Calculated properties

When BaTl$_{2}$O$_{4}$ (space group Cmcm) is calculated with r²SCAN, the longest distance from Ba to its first shell of neighbours is 2.994 Å. We ran evGW0@r2SCAN on Sr$_{2}$OTe (space group P4/nmm) (external pressure of 6 GPa) and found that its calculated smallest direct gap is 3.119 eV and its median energy of the optical transitions is 7.417 eV. When Ti$_{3}$SnN (space group Cmcm) is calculated with MACE-MPA-0 (machine-learned potential), the shear modulus (Hill average) is 73.21 GPa, the Young's modulus (Hill average) is 187.8 GPa, the Poisson's ratio (Hill average) is 0.282, the longitudinal speed of sound in a polycrystal is 6.290 km/s, the transverse speed of sound in a polycrystal is 3.465 km/s and the elastic Debye temperature is 465.6 K. When C$_{2}$H$_{6}$N$_{10}$S$_{2}$ (space group P-1) is calculated with AK13, the hole mass (harmonic mean over directions) is 2.048 m_e. When Al$_{2}$Se$_{3}$S$_{2}$ (space group Cm) (+2% [010] uniaxial strain) is calculated with HSE, the calculated band gap is 2.76 eV. When B2 ZrRh is calculated with vdW-DF-cx, the volume is 17.4 Å³/atom. When it is measured, the volume is 17.24 Å³/atom (diffraction). We ran GGA-PBEsol on RbKAg$_{2}$Cl$_{6}$ (space group P-1) (external pressure of 4 GPa) and found that its reflectance at 589 nm is 11.21 %, its refractive index at 589 nm is 1.101, its extinction coefficient at 589 nm is 0.739, its refractive index at 193 nm is 2.146 and its extinction coefficient at 193 nm is 0.607. We ran MACE-MPA-0 (machine-learned potential) on LaAuAg (space group I4mm) and found that its bulk modulus is 62 GPa. We ran GAM on Pb$_{2}$SeTe (space group Fd-3m) and found that its formation energy is -0.37 eV/atom. We ran HSE06+D3 on As$_{2}$SSe$_{2}$ (space group R-3m) (+2.4% [11-20] uniaxial strain) and found that its calculated band gap is 0.79 eV. Experiment gives unstrained As2SSe2 (amorphous) an optical gap of 1.62 eV (298 K, photon energy where absorption coefficient is about 8 cm-1, optical transmission). We ran r²SCAN on B2 CoFe (+1.5% (110) biaxial strain) and found that its mean in-plane stress, positive in tension is 5.894 GPa. We ran r²SCAN on Sc$_{4}$AuAg$_{2}$Cd (space group R-3m) and found that its density of states within about 0.2 eV of the Fermi level is 0.719 states/eV per atom. When Al$_{2}$TaC$_{2}$ (space group Immm) is calculated with PET-OMAD-S (machine-learned potential) (remark: without LO-TO splitting), the highest zone-center phonon frequency is 696 cm-1. When ReSnTeS$_{2}$Se (space group Cm) (under biaxial strain of +3% in the (010) plane, other dimensions fixed) is calculated with r²SCAN, the mean distance to the nearest neighbour is 2.491 Å, the shortest distance from S to its first shell of neighbours is 2.333 Å and the longest distance from S to its first shell of neighbours is 2.583 Å. We ran GGA-PBEsol on Ag$_{2}$MnSiSSe$_{3}$ (space group Cm) and found that its shear modulus (Hill average) is 15.31 GPa, its Young's modulus (Hill average) is 42.41 GPa, its largest spin moment on one atom is 4.166 μB, its Poisson's ratio (Hill average) is 0.385, its longitudinal speed of sound in a polycrystal is 3.999 km/s and its transverse speed of sound in a polycrystal is 1.728 km/s. We ran SevenNet-0+D3(BJ) (machine-learned potential) on C$_{4}$H$_{4}$TlI$_{3}$N$_{2}$ (space group P-1) (+1.5% [010] uniaxial strain) and found that its volume is 19.0 Å³/atom. We ran evGW0@PBEsol on Pb2HfO4 (space group I4/mmm) (at 12 GPa) and found that its calculated smallest direct gap is 2.388 eV. We ran r²SCAN on TbMnSb$_{2}$ (space group P4/nmm) (remark: doubtful: the run may have ended in a false, metastable or unconverged electronic or spin state) and found that its net magnetic moment is 1.49 μB/atom. When U2BiN2 (space group I4/mmm) (+2.4% biaxial strain in the (001) plane, other dimensions held) is calculated with HSE, the calculated band gap is 0.00 eV. We ran r²SCAN on Hf2Zr2CN3 (space group P3m1) (+3% biaxial strain in the (0001) plane, other dimensions held) and found that its density of states within about 0.2 eV of the Fermi level is 0.247 states/eV per atom and its mean in-plane stress, positive in tension is 17.52 GPa. We ran MACE-MPA-0 (machine-learned potential) on Li2SnO3 (space group Cmc21) and found that its shear modulus (Hill average) is 27.14 GPa, its Young's modulus (Hill average) is 69.81 GPa, its Poisson's ratio (Hill average) is 0.286, its longitudinal speed of sound in a polycrystal is 4.749 km/s, its transverse speed of sound in a polycrystal is 2.599 km/s and its elastic Debye temperature is 372.4 K. When CuClI (space group P1) (P1 atomic arrangement with 50% mixed pairs) is calculated with LDA+U (remark: doubtful: it includes the strain energy of another functional's geometry), the energy relative to the P-1 order with 54% unlike pairs is 10.49 meV/atom. We ran SG4 on BaSrAl$_{2}$F$_{10}$ (space group Imm2) (remark: doubtful: it includes the strain energy of another functional's geometry) and found that its formation energy is -3.44 eV/atom. We ran GGA-PBEsol on Bi$_{2}$GeTe$_{4}$ (space group I-4m2) and found that its volume is 32.4 Å³/atom. Measurements on Bi2GeTe4 (R-3m) find a volume of 29.61 Å³/atom (diffraction).